Computed values

InGaTe2 (R3m) / r2SCAN meta-GGA / volume: 35.4 Å³/atom
scheelite-type lead tungstate / r2SCAN+rVV10 / calculated density: 8.52 g/cm³ / energy relative to the most stable decomposition products: -74 meV/atom / cohesive energy per atom: 5.92 eV atom⁻¹; vs lab value: density 8.28 g/cm³ (tetragonal)
L21 ScNi2Ga / PBEsol, at 300 K with vibrations / PBEsol volume at 300 K including vibrational effects: 13.41 Å³/atom; vs lab value: volume 13.67 Å³/atom (diffraction)
holmium copper tin chloride (HoCuSnCl6) (P3, trigonal) / r2SCAN meta-GGA / volume: 29.3 Å³/atom